First-principles data

| crystal | space group | functional | volume [Å^3/atom] | expt. |
|---|---|---|---|---|
| CsPb₂Br₅ | Cmmm | r2SCAN+rVV10 | 38.3 | - |
| Eu₂O₂Br | P3̄m1 | DFT (r2SCAN) | 20.2 | - |
| KTcAuH₉ | Imm2 | DFT (r2SCAN) | 12.1 | - |
| CuHgSI | Pna21 | r2SCAN+rVV10 | 25.8 | volume = 26.11 Å³/atom (diffraction) |
| Y₂CoGe₄ | Amm2 | DFT (r2SCAN) | 19.2 | - |
| ScFe₄Be₈ | I4/mmm | DFT (r2SCAN) | 10.5 | - |
| V₃O₅F | Pmn2₁ | r2SCAN+U+rVV10 | 10.1 | - |
| La3YMg2Hf2O12 | P1 | DFT (r2SCAN) | 12.9 | - |
| Fe3TiO6 | P1 | r2SCAN+U | 10.3 | - |
| Ba₃Mn₄Ni₂P₆ | Fmmm | DFT (r2SCAN) | 19.9 | - |
| Li₈SnAs | P6/mmm | DFT (PBE) | 19.6 | - |
| BeZnB4C4 | Pm | DFT (r2SCAN) | 8.8 | - |